Simulation summary

PBE gives B2 AuZn (space group Pm-3m, No. 221) a volume of 16.1 Å3/atom. Measurements on it find a volume of 16.23 Å³/atom (diffraction).
PBE+D3 predicts that Mg3PAs (space group Pmm2, No. 25) has a ΔEf of -0.58 eV atom⁻¹.